First-principles data

At the PBE+U level, Mg₂Mn₂Ta₂O₉ [No. 165] shows a largest spin moment on one atom of 4.610 μB.
According to PBE+D3(BJ), W3MoS3Se5 [P3m1] (-1% uniaxial strain along [11-20]) has a mean transverse strain of 0.167 %.
At the PET-MAD-S 1.6 (machine-learned potential) level, NbAs (niobium arsenide) [No. 109] shows a bulk modulus of 155 GPa. As measured, it has a bulk modulus of 179.6 GPa (tetragonal, powder, 300 K, high-pressure XRD).
According to DFT-PBE, SnBi [No. 64] (-2.25% uniaxial deformation along [010]) has a lattice constant a of 11.49 Å, a lattice constant b of 6.338 Å, a lattice constant c of 6.602 Å, a density of 9.053 g/cm³, a mean distance to the nearest neighbour of 3.219 Å and a shortest distance from Sn to its first shell of neighbours of 3.114 Å.
At the PBE0 level, hexagonal boron nitride (+1% uniaxial deformation along [11̄00]) shows a calculated band gap of 5.48 eV. As measured, unstrained BN (h-BN, P63/mmc) has a band gap of 5.9 eV (approximate).
At the GFN1-xTB (tight binding) level, Bi₃SbTe₆ [No. 160] ((0001)-plane biaxial strain: +2%) shows a volume of 30.6 Å³ per atom.
At the DFT-PBE level, Cd₃CS [No. 47] shows a density of states within about 0.2 eV of the Fermi level of 0.057 states/eV per atom.
At the DFT (LDA) level, PbTl2C2 [P-3m1] (remark: doubtful: it includes the strain energy of another functional's geometry) shows a formation energy of 1.57 eV per atom.
At the DFT-PBEsol level, RuPtNi₂Si₄ [No. 6] shows a volume of 13.0 Å³ per atom.
At the PET-OMAD-S (machine-learned potential) level, TaNb₂C₃ [No. 139] shows a volume of 11.0 Å³ per atom.
According to rev-vdW-DF2, AlBN₂ [No. 187] has a lattice constant a of 2.879 Å, a lattice constant c of 6.922 Å, a density of 2.200 g/cm³ and a mean distance to the nearest neighbour of 1.662 Å.
At the GFN1-xTB (tight binding) level, AlB₃N₄ [No. 25] (P = 4.5 GPa) shows a mean electron effective mass of 1.06 electron masses.
At the optB88-vdW level, bcc silver shows a density of states within about 0.2 eV of the Fermi level of 0.277 states/eV per atom, a mean Fermi velocity of 14.23 10⁵ m/s and an energy relative to the fcc structure of 15.97 meV/atom.
According to HSEsol, W₂SeTe₃ [No. 156] (under biaxial strain of +3.6% in the (0001) plane, other dimensions fixed) has a calculated band gap of 0.63 eV.
At the DFT-PBE level, HoV₄B [No. 191] shows a formation energy of -0.01 eV per atom.
At the LAK level, In₆GaP₅As₂ [No. 107] shows a density of states within about 0.4 eV of the Fermi level of 0.383 states/eV per atom.
According to DFT-PBEsol, NbWO₅ [No. 47] has a density of 6.305 g/cm³, a mean distance to the nearest neighbour of 1.914 Å, a lattice constant a of 3.822 Å, a lattice constant b of 3.864 Å and a lattice constant c of 12.72 Å.
At the LAK level, SrIn₂TiO₆ [No. 155] (remark: doubtful) shows a hole mass (harmonic mean over directions) of 1.944 m_e.
According to DFT-PBEsol, HfZrC2 [P4/mmm] has a density of states within about 0.4 eV of the Fermi level of 0.154 states/eV per atom and an energy relative to the R-3m order of 0.534 meV/atom.
According to RPBE, Cs₂LiBiBr₆ [No. 225] has a mean electron effective mass of 0.50 electron masses.
According to DFT-PBE, AuCu₂Sn₃ [No. 8] ((001)-plane biaxial strain: -0.75%) has a volume of 20.8 Å³ per atom.
According to DFT-PBEsol, HfSi₅C₆ [No. 156] has a formation energy of -0.15 eV per atom.
At the HSE06+D3(BJ) level, Al3P2As [P3m1] shows a calculated band gap of 2.03 eV.
At the MACE-MPA-0 (machine-learned potential) level, LuAlHfO₅ [No. 38] (P = 2 GPa) shows a volume of 13.1 Å³ per atom.
According to LAK, InTaO₂S₂ [No. 65] (remark: doubtful) has a density of states within about 0.2 eV of the Fermi level of 0.050 states/eV per atom.
At the optB88-vdW level, CrMoN2 [P-3m1] (-2.25% biaxial strain in the (11-20) plane) (remark: doubtful) shows a density of states within about 0.2 eV of the Fermi level of 0.663 states/eV per atom and a mean Fermi velocity of 4.355 10⁵ m/s.
At the DFT-PBE level, La₂FeScO₆ [No. 123] shows a net magnetic moment of 0.25 μB per atom.
At the HSEsol level, CuSc₂PbO₆ [No. 187] shows a calculated band gap of 0.00 eV.
According to rVV10, PbCdSe₂ [No. 187] (at the lattice parameters of PbZnSe₂) has a calculated band gap of 0.00 eV.
At the PET-OMAD-S (machine-learned potential) level, ZrTiN₂ [No. 166] (-3.6% uniaxial deformation along [112̄0], cell otherwise fixed) shows an energy relative to the unstrained cell of 19.04 meV/atom and a uniaxial stress, positive in tension of -16.91 GPa.
At the PET-OMAD-S (machine-learned potential) level, ZrTi₆N₇ [No. 12] ((001)-plane biaxial strain: -1.6%) shows a volume of 9.5 Å³ per atom.
At the DFT-r2SCAN level, TiMoN2 [P3m1] (remark: doubtful: it includes the strain energy of another functional's geometry) shows a formation energy of -1.11 eV per atom.